| compound | system | functional | volume [Å³ per atom] | lab value |
|---|---|---|---|---|
| cubic spinel cadmium indate | -0.75% equibiaxial strain in (001) | PET-MAD-S 1.6 (machine-learned potential) | 13.8 | unstrained CdIn2O4 (Fd-3m): volume = 13.75 Å³/atom (diffraction) |